DFT results

| compound | space group | case | experiment | theory | remark | ionization potential (IP) [eV] |
|---|---|---|---|---|---|---|
| InSbTe3 | R3m | isolated sheet, 1L | - | optB88-vdW | doubtful | 4.98 |
| PtSnS4 | C2/m | isolated sheet, 3-layer-thick film | - | PBE+D3(BJ) | - | 5.99 |
| MoSSe | P-3m1 | isolated sheet, 2-layer-thick film | - | vdW-DF-cx | doubtful | 5.81 |
| boron nitride | - | Al_B in a sheet, on 1 of 16 sublattice sites | - | r2SCAN+rVV10 | doubtful | 6.07 |
| zirconium germanate(001) surface | I41/a | film thickness 7.9 Å | - | vdW-DF-cx | - | 7.37 |
| α-lithium oxide(111) surface | - | film thickness 5.3 Å | - | DFT (PBEsol) | - | 3.99 |
| ordered ZnS0.8Se0.2(010) surface | Cm | film thickness 3.8 Å | - | DFT (PBEsol) | - | 6.01 |
| CoYSrO4(100) surface | I4mm | film thickness 7.4 Å | - | r2SCAN+rVV10 | - | 3.43 |
| NbScN2Br2 | - | isolated sheet | - | DFT (PBEsol) | doubtful | 6.89 |
| GaIn2P3(100) surface | I-4m2 | film thickness 6.1 Å | - | DFT (PBEsol) | - | 5.17 |
| wurtzite MgSe | P63mc | (11-20) surface, 8.4 Å film | - | DFT (r2SCAN) | - | 6.67 |
| AlGa2NP2 | - | (010) slab, around 7 Å in thickness, indices relative to the ordered structure's axes | - | PBE+D3(BJ) | - | 5.53 |
| Sn2Ge2SeTe3 | Pm | isolated sheet, 1L | - | DFT (LDA) | doubtful | 4.17 |
| PdCs2F6(110) surface | Fm-3m | film thickness 12.6 Å | - | DFT (r2SCAN) | - | 7.57 |
| silica | - | (001) slab, thickness ≈ 9 Å, S substituted for the outermost O | - | DFT (LDA) | - | 7.20 |
| ordered W0.5Mo0.5O3 | Pmc21 | isolated sheet, 1L | - | PBE0@PBE | doubtful | 10.33 |
| ReMoS2Te2(110) surface | Imm2 | film thickness 10.1 Å | - | DFT (r2SCAN) | - | 4.75 |
| zirconium dioxide(100) surface | Pca21 | film thickness 7.9 Å | - | PBE0@PBE | doubtful: a label or description may not fit the structure that was computed | 8.92 |
| PbSb2Te4 | R-3m | sheet, 1 layer | - | r2SCAN+rVV10 | - | 5.26 |
| NaHFCl(11-20) surface | R3m | film thickness 10.2 Å | - | DFT (PBE) | - | 6.94 |
| SnGeSi | P3m1 | (11-20) surface, 8.3 Å film, hydrogen-capped | - | optB86b-vdW | - | 4.67 |
| ordered Sn0.5Ge0.5O2(110) surface | I41md | film thickness 9.4 Å | - | DFT (PBEsol) | - | 8.01 |
| magnesium germanium nitride(11-20) surface | P3m1 | film thickness 4.9 Å | - | DFT (PBE) | - | 5.21 |
| ZnTe | F-43m | (110) surface, 6.6 Å film | ionisation energy = 5.76 eV ((110) face) | PBE0@PBE | - | 6.17 |